Q: What does SevenNet-l3i5 (machine-learned potential) give for La4Ti3O12 (space group R-3)?
A: The average volume per atom is 12.6 Å³ per atom.
When it is measured, the volume is 12.33 Å³/atom (diffraction).

Task: estimate the PBE result for tetragonal Zr<sub>3</sub>GeO<sub>8</sub> (space group I-42m) (+1% uniaxial strain along [100]).
Answer: average volume per atom 11.2 Å³ per atom
Experiment gives unstrained Zr3GeO8 (I-42m) a volume of 10.91 Å³/atom (diffraction).

Q: What does rigid-ion Morse (force field) give for tetragonal stannic oxide (space group P4<sub>2</sub>/nmc)?
A: The average volume per atom is 11.8 Å³ per atom.
Experiment gives SnO2 (P42/mnm) a volume of 11.97 Å³/atom (diffraction).

Q: What does PBEsol give for orthorhombic GeSiO<sub>4</sub> (space group C222<sub>1</sub>) (+1% uniaxial strain along [001])?
A: The average volume per atom is 14.6 Å³ per atom.

Q: What does SevenNet-0 (machine-learned potential) give for hexagonal Zr<sub>3</sub>Cu<sub>4</sub>Ga<sub>2</sub> (space group P-62m)?
A: The average volume per atom is 16.2 Å³ per atom.

Q: What does PET-OMat-S (machine-learned potential) give for trigonal K<sub>3</sub>NaPb<sub>8</sub> (space group P3m1)?
A: The average volume per atom is 35.8 Å³ per atom.

Q: What does PW91 give for cubic NbRu<sub>2</sub>Ti (space group Fm-3m)?
A: The average volume per atom is 15.3 Å³ per atom.

Task: estimate the PBE result for monoclinic Pb<sub>5</sub>SnS<sub>4</sub>Se<sub>2</sub> (space group C2/m) (-3% uniaxial strain along [010]).
Answer: average volume per atom 27.4 Å³ per atom

Task: estimate the PET-MAD-S 1.6 (machine-learned potential) result for CuSe (space group Cmcm) (+1.5% uniaxial strain along [001]).
Answer: average volume per atom 20.0 Å³ per atom
Experiment gives unstrained CuSe (P63/mmc) a volume of 19.31 Å³/atom (diffraction).

Q: What does PBE give for alpha-germanium monotelluride (space group R3m)?
A: The average volume per atom is 27.9 Å³ per atom.
Measurements on GeTe (Fm-3m) find a volume of 27.16 Å³/atom (diffraction).

Q: What does PBE give for hexagonal VRu<sub>3</sub>B<sub>4</sub> (space group P6<sub>3</sub>/m)?
A: The average volume per atom is 10.0 Å³ per atom.

Task: estimate the PBE result for tetragonal La<sub>2</sub>S<sub>2</sub>Te (space group I4/mmm) (at 2 GPa).
Answer: average volume per atom 29.6 Å³ per atom

Q: What does AM05+U give for trigonal CuCdGaO<sub>3</sub> (space group P3m1)?
A: The average volume per atom is 11.0 Å³ per atom.

Task: estimate the PBE result for hexagonal YSbTe<sub>4</sub> (space group P-6m2) (at 1.5 GPa).
Answer: average volume per atom 32.7 Å³ per atom

Task: estimate the PET-OMat-S (machine-learned potential) result for orthorhombic MoSb<sub>2</sub> (space group Pnnm).
Answer: average volume per atom 24.5 Å³ per atom

Q: What does PET-OMAD-S (machine-learned potential) give for Cd2STe (space group P3m1)?
A: The average volume per atom is 29.2 Å³ per atom.

Task: estimate the LDA result for trigonal Mo<sub>2</sub>Ni (space group P-3m1).
Answer: average volume per atom 13.5 Å³ per atom

Task: estimate the r²SCAN result for InGaPAs (space group R3m) (-0.75% uniaxial strain along [0001]).
Answer: average volume per atom 24.2 Å³ per atom

Task: estimate the PBE result for Os (space group P63/mmc).
Answer: average volume per atom 14.1 Å³ per atom
Experimentally, it has a volume of 13.99 Å³/atom (diffraction).

Task: estimate the MACE-MPA-0+D3(BJ) (machine-learned potential) result for HfZrTi2O8 (space group I-4).
Answer: average volume per atom 10.8 Å³ per atom

Q: What does SevenNet-0 (machine-learned potential) give for cubic KAgO (space group F-43m)?
A: The average volume per atom is 19.4 Å³ per atom.
As measured, KAgO (I-4m2) has a volume of 22.20 Å³/atom (diffraction).

Q: What does optB88-vdW give for monoclinic GeSSe (space group P2/m)?
A: The average volume per atom is 22.0 Å³ per atom.

Q: What does PBE+D3(BJ) give for MnVS4 (space group P-6m2)?
A: The average volume per atom is 15.9 Å³ per atom.

Q: What does PBE give for ZrTiO4 (space group Pc)?
A: The average volume per atom is 11.2 Å³ per atom.

Q: What does PBEsol give for monoclinic Ag<sub>2</sub>HgSiO<sub>4</sub> (space group Pc) (-0.8% uniaxial strain along [010])?
A: The average volume per atom is 14.0 Å³ per atom.

Q: What does PET-MAD-S 1.6 (machine-learned potential) give for Y2ScAlN4 (space group R3m)?
A: The average volume per atom is 12.2 Å³ per atom.

Task: estimate the PET-MAD-S 1.6 (machine-learned potential) result for cubic Mg<sub>3</sub>SbH<sub>3</sub> (space group Pm-3m).
Answer: average volume per atom 20.6 Å³ per atom

Task: estimate the r²SCAN result for CsCl-type LiHg (space group Pm-3m).
Answer: average volume per atom 18.2 Å³ per atom
As measured, it has a volume of 17.76 Å³/atom (diffraction).

Q: What does PBEsol give for cubic Fe<sub>3</sub>AlB (space group Pm-3m)?
A: The average volume per atom is 10.7 Å³ per atom.

Q: What does PBE give for BiGaO3 (space group Pm-3m)?
A: The average volume per atom is 11.9 Å³ per atom.

Q: What does LDA give for Hf2Ti3CN4 (space group C2/m) (+3% biaxial strain in the (100) plane)?
A: The average volume per atom is 10.6 Å³ per atom.

Q: What does WC give for rhombohedral Cd<sub>2</sub>NF (space group R-3m) (+1.5% uniaxial strain along [0001])?
A: The average volume per atom is 14.4 Å³ per atom.